Crystal & Symmetry & Case & measured & Theory & Remark & Result \\
\hline
In2Ga3AlN6 (indium gallium aluminum nitride) & P3m1, trigonal & +1.6% (11-20) biaxial strain & - & PBE+D3 & - & m_e* 0.09 m_0 \\
GaAlO3 (gallium aluminum oxide) & Cm, monoclinic & +1.5% (100) biaxial strain & GaAlO3 (alloy, R-3c): band gap = 6.45 eV (film, XPS energy-loss onset) & HSE06@PBE & - & calculated energy gap 4.86 eV \\
intermetallic Fe2Mn & P-3m1, trigonal & - & - & MEAM (force field) & not the ground state; without LO-TO splitting & highest-frequency Γ mode without LO–TO splitting 225 1/cm \\
intermetallic MgAgCu & Imma, orthorhombic & ε_[010] = +2%, uniaxial & - & PET-OMAD-S (machine-learned potential) & - & average volume per atom 16.4 Å³ per atom \\
AlB2-type HoB2 & - & -2% (0001) biaxial strain & unstrained HoB2 (AlB2 type, P6/mmm): a = 3.279, c = 3.811 Å (X-ray powder diffraction), density = 8.8 g/cm³ (calculated from lattice constants) & DFT-PBE & - & lattice parameter a 3.198 angstrom; unit-cell edge length c 3.889 angstrom; crystal density 8.994 g/cm^3; average nearest-neighbor distance ⟨d_NN⟩ 2.125 angstrom; shortest B–neighbor distance in the first coordination shell 1.846 angstrom; largest B–ligand distance in the first coordination shell 1.846 angstrom \\
Ta2WVP4 (tantalum tungsten vanadium phosphide) & P3m1, trigonal & - & - & SevenNet-l3i5 (machine-learned potential) & - & elastic stiffness coefficient c44 141.1 GPa \\
Cd4Zn3SeTe6 & R3m, rhombohedral & - & - & PET-MAD-S 1.6 (machine-learned potential) & without LO-TO splitting & highest-frequency Γ mode without LO–TO splitting 195 1/cm \\
CsSnClI2 & P4/mmm, tetragonal & under 4 GPa & - & DFT-PBE & - & average volume per atom 37.9 Å³ per atom \\
ZrHfSe4 & Cmmm & - & - & DFT-PBE & - & average volume per atom 26.6 Å³ per atom \\
CdGeO3 & R-3c & +2% biaxial strain in the (0001) plane, other dimensions held & - & MACE-MPA-0 (machine-learned potential) & - & E_strained − E_unstrained 11.94 meV atom⁻¹; mean in-plane stress (negative in compression) 8.445 GPa \\
HgHfCO & P3m1, trigonal & - & - & optB88-vdW & doubtful: the gap is so narrow that the bands may be inverted & m_e* 0.38 m_0 \\
SrCaSn2O6 (strontium calcium tin oxide) & Pmma, orthorhombic & Pmma ordered phase, 67% dissimilar pairs & - & DFT-r2SCAN & - & m_e* 0.36 m_0 \\